Within DFT (r2SCAN), LaBi₃Te₆ in C2/m is found to have a heat of formation of -0.6 eV per atom.
Within r2SCANh, CuNb₃O₈ in P2₁/c is found to have a theoretical Eg^dir of 1.61 eV, a theoretical band gap including spin-orbit coupling of 1.53 eV, a density ρ of 5.63 g/cm³ and a decomposition energy (negative if stable) of 18 meV per atom. Experiment gives it a smallest direct gap of 1.45 eV (powder, optical absorption edge) and a band gap of 1.27 eV (powder, optical absorption edge).
Pb₃TiO₅ in P1 was studied in DFT (r2SCAN), where its net spin moment equals 0.0 Bohr magnetons per atom.
Within DFT (r2SCAN), TmFe₃Si₂ in Pmmn is found to have a heat of formation of -0.4 eV per atom.
Interstitial gallium in zirconia (ZrO₂) in Pca2₁ was studied in the study of a defect (r2SCAN, against HSE06's band edges), where its defect formation energy (DFE) with EF at the center of the band gap, under defect-favoring growth conditions equals 2.78 eV and its formation energy of the interstitial with the Fermi level at midgap, referenced to the pure element equals 2.78 eV.
Within r2SCAN+rVV10, BaRh₂Zn₃ in P6/mmm is found to have an incompressibility of 98 GPa.
Within DFT (r2SCAN), Hf₄BN₂ in R-3m is found to have a heat of formation of -1.3 eV per atom.
Within DFT (r2SCAN), La₃RhO₆ in R-3 is found to have a density ρ of 6.60 g/cm³, a decomposition energy (negative if stable) of 61 meV per atom and a cohesion energy of 6.40 eV per atom.
Within DFT (r2SCAN), a (130)-oriented surface of anti-post-perovskite V₃PN is found to have a surface formation energy of 1.2 J/m^2.
Within G₀W₀@r2SCAN (with r2SCAN's spin-orbit coupling added), ZrTaN₃ in Pnma is found to have a theoretical smallest direct gap from G0W0 with spin-orbit coupling of 0.42 eV and a theoretical G₀W₀+SOC gap difference Eg(direct) − Eg(fundamental) of 0.00 eV.
ZnMnTi₂O₆ in R3 was studied in a search for hops corrected in HSE06 (with a learned potential, which alone relaxed some or all structures), where its copper interstitial migration energy along the most favorable pathway (HSE06) equals 0.402 eV.
Tb₃OsSi₃ in C2/m was studied in DFT (r2SCAN), where its heat of formation equals -0.9 eV per atom.
A (211)-oriented surface of HfGe in Pnma was studied in DFT (PBEsol), where its surface formation energy equals 1.6 J/m^2.
strontium selenite (SrSeO₃) in Pnma was studied in DFT (r2SCAN), where its shear modulus equals 29 GPa and its elastic modulus (E) equals 74 GPa.
Ti₃TaAl₂C₂ in P3m1 was studied in DFT (r2SCAN), where its shear modulus equals 130 GPa and its elastic modulus (E) equals 307 GPa.
Sc₂GeO₅ in C2/c was studied in hybrid DFT (HSE06), where its static relative permittivity equals 11.
Within hybrid DFT (HSE06), lithium dysprosium double tungstate (LiDyW₂O₈) in P2/c (remark: 4f levels left out) is found to have a theoretical Eg^dir of 5.20 eV.
Within DFT (r2SCAN), Mg₂InSbN₄ in Pc is found to have an incompressibility of 129 GPa.
Within r2SCAN+rVV10, a (10-12)-oriented surface of Mg₃BiSb in P3m1 is found to have a surface formation energy of 0.5 J/m^2.
Zr₃Pd₄ in R-3 was studied in DFT (r2SCAN), where its heat of formation equals -0.7 eV per atom.
Ca16CuSi7O32 in P1 was studied in DFT (r2SCAN) (remark: the magnetic order is undecided), where its site magnetic moment (max.) equals 1.02 Bohr magnetons, its saturation magnetisation μ_0M_s equals 0.05 T and its lowest energy among non-FM spin configurations, referenced to FM equals 0.0 meV per magnetic atom.
Within r2SCANh, MgBe15Se8S8 in Fmm2 is found to have a theoretical band gap including spin-orbit coupling of 3.42 eV, a density ρ of 3.36 g/cm³ and a decomposition energy (negative if stable) of 39 meV per atom.
HoNbGe in P4/nmm was studied in DFT (r2SCAN), where its atomic volume equals 21 Å³ per atom.
Within DFT (r2SCAN), Hf₃P in I-4 is found to have an area fraction of {001} facets in the Wulff shape of 1.6 %.